Calculated properties

Compound & Symmetry & Case & Theory & Remark & Result & measured \\
\hline
Zr$_6$GaP$_2$ & P$\bar{6}$2m, no. 189 & -1.5% biaxial strain in the (0001) plane & GGA-PBEsol & - & volume 18.5 A^3/atom & - \\
Ge2Sb2Se5 & P-3m1 & - & rev-vdW-DF2 & - & volume 25.3 A^3/atom & - \\
Sr2HFBr2 & P-4m2, no. 115 & with the lattice vectors of Ba2HFBr2 & HSE & - & mean nearest-neighbour distance 2.856 Å; mean Sr-site bond distance (CN = 4) 2.600 Å & - \\
TiRu$_7$ & Fm$\bar{3}$m, no. 225 & - & LDA & - & near-Fermi-level density of states (DOS, window half-width ≈ 0.2 eV) 1.095 states/eV per atom & - \\
UIrPb$_2$ & Immm, no. 71 & - & r²SCAN & doubtful: it relaxed to a cell whose proportions differ from the given one's by over 8% & near-Fermi-level density of states (DOS, window half-width ≈ 0.4 eV) 0.802 states/eV per atom; spin polarisation in the vicinity of the Fermi level 28.29 %; maximum local spin moment 2.953 μ_B & - \\
Ru$_2$PtAl$_3$ & P4/mmm, no. 123 & - & SevenNet-l3i5 (machine-learned potential) & without LO-TO splitting & highest Γ-point phonon frequency 391 cm⁻¹ & - \\
La$_3$Au$_2$Sn$_4$ & C2/m, no. 12 & - & SevenNet-0 (machine-learned potential) & - & B$_0$ 53 GPa & - \\
Sc$_3$As$_2$Se & P$\bar{3}$m1, no. 164 & +1.5% uniaxial strain along [11-20] & PET-OMat-S (machine-learned potential) & - & volume 20.8 A^3/atom & - \\
Cs$_2$CuIrBr$_6$ & Fm$\bar{3}$m, no. 225 & - & HSE & - & calculated E$_g$ 1.41 eV & - \\
Ca$_2$GeS$_4$ & P2$_1$/m, no. 11 & - & HSE & - & calculated E$_g$ 3.31 eV & - \\
La$_2$NiZnO$_6$ & C2/m, no. 12 & - & PET-OMat-S (machine-learned potential) & - & volume 11.9 A^3/atom & - \\
silicon disulfide & P2$_1$/c, no. 14 & - & rVV10 & without LO-TO splitting & highest Γ-point phonon frequency 598 cm⁻¹ & SiS2 (bulk chain structure of edge-sharing tetrahedra, Ibam): highest zone-centre phonon 630 cm⁻¹ (Raman) \\